DFT results

compound  symmetry  system  method  remark  result  expt.
ordered Ba$_{0.5}$Ca$_{0.5}$AgAs  P-3m1  -1% biaxial strain in the (11-20) plane  r2SCAN+SOC  -  calculated lowest direct bandgap 0.248 eV  -
Ca4BaTe5  I4/mmm  -  PBEsol  -  bulk elastic modulus 38 GPa  -
Mg$_2$ZnIn$_2$Se$_6$  P1  -  PBEsol  doubtful  static dielectric constant κ 10  -
NiPtF6  R-3  -  PBEsol  without LO-TO splitting  highest Γ-point phonon frequency 556 cm⁻¹  -
Li$_3$ScAs$_2$  P-3m1  -  vdW-DF2  -  ΔH$_f$ -0.9 eV atom⁻¹  -
GeIBr  C2/m  -  rVV10  without LO-TO splitting  highest Γ-point phonon frequency 174 cm⁻¹  -
HfSn$_3$Se$_8$  P-3m1  -  HSEsol  -  calculated bandgap 0.8 eV  -
ordered Sc$_{0.5}$Ga$_{0.25}$Al$_{0.25}$N  P4mm  -  PBEsol  -  bulk elastic modulus 218 GPa  -
Zn3HgS2Se2  C2  -  HSE06  -  atomic volume 23 Å3/atom  -
Ti$_3$VC$_2$As$_2$  P3m1  on the lattice of Ti3VC2Sb2  r2SCAN+D3(BJ)+SOC  -  D(E) averaged from about 0.2 eV below to about 0.2 eV above E$_F$ 0.485 states/eV per atom  -
SiC  P-6m2  -1% uniaxial strain along [11-20]  GFN1-xTB (tight binding)  -  strain energy 1.731 meV/atom; applied uniaxial stress (σ > 0 for tension) -3.448 GPa  -
NbNiCo$_4$  F-43m  on the lattice of NbIrCo4  r2SCAN  -  net magnetic moment μ 1.1 Bohr magnetons per atom  -
GeSi$_2$  I4$_1$/amd  -  HSE06  doubtful: it includes the strain energy of another functional's geometry  ΔH$_f$ 0.0 eV atom⁻¹  -
LaP$_2$O$_4$I  P4/mmm  -  r2SCAN+D3(BJ)-ATM  -  ΔH$_f$ -1.5 eV atom⁻¹  -
CuInGeS4  I-4  +1% biaxial strain in the (100) plane  PBEsol  -  calculated lowest direct bandgap 1.099 eV  -
Ca$_2$HgF$_6$  Immm  -  GLLB-SC  -  CBM effective mass 0.91 m_0  -
CaMn$_2$P$_2$  P-3m1  -0.75% uniaxial strain along [0001]  TPSS  -  D(E) averaged from about 0.2 eV below to about 0.2 eV above E$_F$ 0.607 states/eV per atom; spin polarization near E$_F$ 16.56 %; largest local magnetic moment (spin contribution) 2.132 μ_B  unstrained CaMn2P2 (P-3m1): ordered moment = 4.2 μB (single crystal, for Mn, 6 K, single-crystal neutron diffraction)
AgCd2InS4  I-42m  -3% biaxial strain in the (001) plane  PBEsol  -  atomic volume 24 Å3/atom  -
CaAg$_3$Ga  I4mm  -  HSE06  without LO-TO splitting  highest Γ-point phonon frequency 197 cm⁻¹  -
CaAl$_2$P$_2$  R-3m  -  LDA  -  atomic volume 21 Å3/atom  -
BaY4Ca  P4/mmm  -  WC  without LO-TO splitting  highest Γ-point phonon frequency 171 cm⁻¹  -
CaLu$_2$AlO  P4/mmm  -  r2SCAN  -  ρ 7.200 g cm⁻³; average nearest-neighbor distance 2.507 Å; a-axis length 4.620 Å; unit-cell parameter c 4.679 Å; mean distance between the lutetium site and the 2 closest atoms 2.310 Å  -
SrAu2Te2  I4/mmm  -  PET-OMAD-S (machine-learned potential)  -  shear modulus (VRH average) 17.06 GPa; polycrystalline Young's modulus (Hill) 46.50 GPa; single-crystal elastic constant C11 87.01 GPa; single-crystal elastic constant C12 33.36 GPa; single-crystal elastic constant C13 44.65 GPa; single-crystal elastic constant C33 90.76 GPa  -
BaMgAu2Sn  I-4m2  -  OFR2  -  ΔH$_f$ -0.6 eV atom⁻¹  -